Within GGA-PBEsol, SnSi4Ge5 in I-4, No. 82 (-0.8% uniaxial strain along [001]) is found to have a volume of 22.6 A^3/atom. Ho2MnSe4 in I-42d was studied in GGA-PBE, where its volume equals 27.5 A^3/atom. SrCaF4 in R-3m, No. 166 was studied in PBE+D3(BJ), where its volume equals 15.2 A^3/atom. PbSiAs2 in R3m, No. 160 (at 6 GPa) was studied in r²SCAN+D3(BJ), where its volume equals 22.5 A^3/atom. CdZnSSe in R3m was studied in Stillinger-Weber (force field), where its volume equals 23.8 A^3/atom. Hg5Se2Te3 in C2 was studied in Stillinger-Weber (force field), where its volume equals 31.4 A^3/atom. GeSc2Se2Te2 in I-4m2, No. 119 (-0.8% biaxial strain in the (001) plane) was studied in PET-OMat-S (machine-learned potential), where its volume equals 26.5 A^3/atom. Within SevenNet-0 (machine-learned potential), Ti3AlB in Pm-3m, No. 221 (-3.6% uniaxial strain along [110]) is found to have a volume of 15.1 A^3/atom. Within GFN1-xTB (tight binding), SiSn in Pmma, No. 51 (+1.5% biaxial strain in the (001) plane) is found to have a volume of 27.2 A^3/atom. WSe3 in P4/nmm was studied in GGA-PBE, where its volume equals 38.1 A^3/atom. lead sulphite in P21/m, No. 11 was studied in SevenNet-0 (machine-learned potential), where its volume equals 15.5 A^3/atom. In the lab, it shows a volume of 14.77 Å³/atom (diffraction). TiWAl in P-6m2, No. 187 (at 7.5 GPa) was studied in r²SCAN, where its volume equals 15.2 A^3/atom. InGaAl2P4 in P3m1, No. 156 was studied in r²SCAN+D3(BJ), where its volume equals 21.4 A^3/atom. Within GFN1-xTB (tight binding), LiAg3Cl4 in C2/m, No. 12 (remark: doubtful: it relaxed to a cell whose proportions differ from the given one's by over 8%) is found to have a volume of 18.9 A^3/atom. CoPd in P3m1, No. 156 (+2.4% uniaxial strain along [0001]) was studied in GGA-PBE, where its volume equals 13.5 A^3/atom. PtNi3Si4 in R3, No. 146 (-1.5% biaxial strain in the (0001) plane) was studied in PET-OMat-S (machine-learned potential), where its volume equals 12.2 A^3/atom.